{"compound": "rock-salt ZrN", "space_group": "Fm-3m", "method": "r2SCAN", "remark": "doubtful: it includes the strain energy of another functional's geometry", "formation energy per atom [eV per atom]": -1.95, "experiment": "formation enthalpy -365.3 kJ/mol, or -1.8928 eV/atom (298.15 K)"}
{"compound": "hcp hafnium", "space_group": "P6_3/mmc, No. 194", "system": "(0001) slab, slab thickness = 12.6 Å", "method": "PET-OMat-S (machine-learned potential)", "surface energy γ [J/m2]": 1.84}
{"compound": "Al2Cu", "space_group": "P-3m1, No. 164", "method": "LDA", "density of states N(E) averaged over approximately EF ± 0.4 eV [states/eV per atom]": 0.256}
{"compound": "Ba2SrZr2SnO9", "space_group": "Cmmm, No. 65", "method": "PBE", "effective mass of electrons [m0]": 0.77}
{"compound": "Al2NP", "space_group": "P3m1, No. 156", "system": "(11-20) slab, slab thickness = 8.7 Å", "method": "BLYP", "surface energy γ [J/m2]": 0.21}
{"compound": "CNH6F", "space_group": "R3m, No. 160", "system": "2D form, 2-layer stack", "method": "r²SCAN+D3(BJ)", "remark": "doubtful", "E_vac − E_CBM [eV]": 4.48}
{"compound": "monoclinic arsenic tritelluride", "system": "(100) slab, slab thickness = 7.0 Å", "method": "PBEsol", "valence band maximum below the vacuum level [eV]": 4.87}
{"compound": "Zn5SSe4", "space_group": "I-4m2, No. 119", "system": "(100) slab, slab thickness = 7.9 Å", "method": "PBEsol", "surface energy γ [J/m2]": 0.42}
{"compound": "WCrSi4", "space_group": "C2/m, No. 12", "system": "(100) slab, slab thickness = 15.3 Å", "method": "PBE", "remark": "doubtful", "calculated band gap [eV]": 0.00}
{"compound": "rock-salt aluminum nitride", "system": "(001) slab, slab thickness = 10.1 Å", "method": "HSE06+D3(BJ)", "calculated minimum direct band gap [eV]": 4.342, "experiment": "AlN (F-43m): smallest direct gap 5.93 eV (film, spectroscopic ellipsometry)"}
{"compound": "W2CrMoO12", "space_group": "Pmm2, No. 25", "method": "r2SCAN", "calculated band gap [eV]": 1.34}
{"compound": "HfMoN2", "space_group": "P-6m2, No. 187", "system": "molybdenum-site chromium, 1/9 substitution", "method": "PBEsol", "remark": "doubtful", "substitution energy E_sub [eV]": -0.05}
{"compound": "Eu2STe", "space_group": "P4/mmm, No. 123", "system": "(110) slab, slab thickness = 6.2 Å", "method": "PBE", "density of states N(E) averaged over approximately EF ± 0.2 eV [states/eV per atom]": 0.548, "spin polarisation near the Fermi level [%]": 95.88, "largest local magnetic moment (spin contribution) [μB]": 6.660}
{"compound": "FeNbSe4", "space_group": "P-6m2", "system": "neutral Se vacancy (next to 3 Nb), 24-atom cell", "method": "PBE+D3(BJ)", "average outward breathing displacement of the defect's nearest neighbours [angstrom]": 0.145, "largest displacement of a host atom [angstrom]": 0.259}
{"compound": "stishovite (SiO2)", "space_group": "P42/mnm", "system": "(110) surface, 5.9 Å film", "method": "LDA", "calculated minimum direct band gap [eV]": 4.178, "experiment": "bulk SiO2 (P42/mnm): optical gap 8.75 eV (single crystal, 290 K, optical absorption threshold)"}
{"compound": "CoNiSi4", "space_group": "P4/nmm", "system": "(100) surface, 5.6 Å film", "method": "LDA", "electron work function [eV]": 5.12}
{"compound": "Ti2TaNbCo12", "space_group": "I4/mmm", "method": "RPBE", "formation energy per atom [eV per atom]": -0.17}
{"compound": "Ga4AlAs5", "space_group": "Cm", "system": "(010) surface, 8.0 Å film", "method": "r2SCAN", "E_vac − E_CBM [eV]": 4.02}
{"compound": "Mg2Zn2S3Se", "space_group": "Pmm2, No. 25", "method": "HSE06", "calculated band gap [eV]": 3.33}
{"compound": "TiAl3", "space_group": "Cmmm", "system": "neutral Al-on-Ti antisite, 36-atom cell, Ti-rich", "method": "PET-OMat-S (machine-learned potential)", "defect formation enthalpy ΔHf [eV]": 1.43}
{"compound": "Na3AsSe4", "space_group": "P-42_1c, No. 114", "system": "(100) slab, slab thickness = 18.6 Å", "method": "PBE", "valence band maximum below the vacuum level [eV]": 5.50}
{"compound": "hexagonal tungsten(VI) oxide", "space_group": "P6/mmm, No. 191", "system": "(11-20) slab, slab thickness = 8.6 Å", "method": "PBEsol", "valence band maximum below the vacuum level [eV]": 6.89}
{"compound": "ZrTiNbN3", "space_group": "Imm2, No. 44", "system": "neutral titanium vacancy, supercell size: 30 atoms", "method": "PBEsol", "density of states N(E) averaged over approximately EF ± 0.4 eV [states/eV per atom]": 0.383}
{"compound": "InGa3S4", "space_group": "P3m1, No. 156", "method": "PBE+D3(BJ)", "cell parameter a [angstrom]": 3.653, "lattice constant c [angstrom]": 15.71}